compound	space group	case	method	remark	result	experiment
α-GeSe	Pnma	-0.75% uniaxial strain along [001]	r2SCAN+rVV10	-	average volume per atom 23.6 Å³/atom	unstrained GeSe (Pnma): volume = 22.91 Å³/atom (diffraction)
Hf2NbCr2N5	R3m	(0001) in-plane biaxial strain of -3%, no out-of-plane cell relaxation	LDA	doubtful	electronic DOS in a window of about ±0.2 eV centered on the Fermi energy 0.538 states/eV per atom; largest local magnetic moment (spin contribution) 1.580 μB; strain energy E_s 41.66 meV atom⁻¹	-
Cu2ScAlO4	P-3m1	-	MACE-MPA-0 (machine-learned potential)	-	E_form -2.29 eV atom⁻¹	-
CdSnPBi	R3m	-	PET-OMAD-S (machine-learned potential)	-	E_form 0.03 eV atom⁻¹	-
AlCu2InO4	P-3m1	-	PBE+D3(BJ)	-	calculated band gap E_g 0.59 eV	-
Ba2PbHfO6	P4/mmm	-	r2SCAN	doubtful	harmonic mean of the directional hole effective masses 1.216 mₑ	-
Cd2VAsO7	C2/m	C2/m atomic arrangement with 100% mixed pairs	PBE0	-	calculated band gap E_g 5.08 eV	-
NbWO4	Cmmm	biaxially strained by +2.4% in the (001) plane	PBE	-	distance from tungsten to the furthest atom in its first coordination sphere 2.066 angstrom; ε_zz (z normal to the (001) plane) -1.578 %	-
TiO2	Fd-3m	-	HSE06	-	calculated E_g (direct) 4.615 eV	TiO2 (anatase, I41/amd): smallest direct gap = 3.98 eV (experiment quoted from earlier work)
LiInO2	I41/amd	-	PBEsol	-	static dielectric constant 22.8	-
Sn2SSe3	P3m1	-	PET-MAD-S 1.6+D3(BJ) (machine-learned potential)	-	E_form -0.47 eV atom⁻¹	-
Tl2CoGaF7	Imma	-	r2SCAN	-	net magnetic moment μ 0.00 Bohr magnetons per atom	-
Ca2CoNi2Ge2	Pmma	-	PBE	-	E_form -0.44 eV atom⁻¹	-
WNbMo2	Fm-3m	-	r2SCAN	doubtful	density of states at the Fermi level 0.451 states/eV per atom; mean Fermi speed 7.364 10⁵ m/s	-
KTlTeCl6	P42/mmc	at 3 GPa	HSE06@PBE	-	calculated band gap E_g 2.78 eV	-
ordered Si2.5Ge0.5C2	I-4m2	+1% strain applied along the [001] axis	r2SCAN	-	average volume per atom 12.0 Å³/atom	-
21R-SiC	R3m	biaxially strained by +1% in the (0001) plane	PBEsol	-	unit cell dimension a 3.112 angstrom; c 52.78 angstrom; mass per unit volume 3.159 g/cm^3; mean NN distance 1.893 angstrom; minimum distance from Si to its nearest neighbors 1.891 angstrom; distance from silicon to the furthest atom in its first coordination sphere 1.902 angstrom	unstrained SiC (21R, R3m): a = 3.08, c = 52.89 Å; unstrained SiC (4-layer polytype, P63mc): density = 3.21 g/cm³ (ceramic, sintered, mixed 4H/6H, powder with 0.6 wt% O)
TiNbN2	P4/mmm	+4.5% shear, axes [110] and [001]	PBEsol	-	mean NN distance 2.147 angstrom; minimum distance from Ti to its nearest neighbors 2.147 angstrom; distance from titanium to the furthest atom in its first coordination sphere 2.155 angstrom	-
InAl2P3	Pmm2	(010) in-plane biaxial strain of -3.6%, no out-of-plane cell relaxation	PBE	-	strain energy E_s 35.13 meV atom⁻¹; average in-plane stress (tensile positive) -7.409 GPa	-
Ba3Ti2SnO9	Amm2	+0.8% uniaxial strain along [001]	rigid-ion Morse (force field)	doubtful	average volume per atom 13.3 Å³/atom	-
MgCo4O5	R3m	-	rigid-ion Morse (force field)	-	softest optical mode frequency at q = 0 (negative if unstable) 54.62 cm⁻¹	-
Sr2ZrTiO6	P4mm	-	PBE	-	average volume per atom 13.5 Å³/atom	-
PbSi3Ge4	Amm2	-	PBE	-	average volume per atom 24.4 Å³/atom	-
Hg2SSe	P3m1	-	LDA	-	softest optical mode frequency at q = 0 (negative if unstable) 21.95 cm⁻¹	-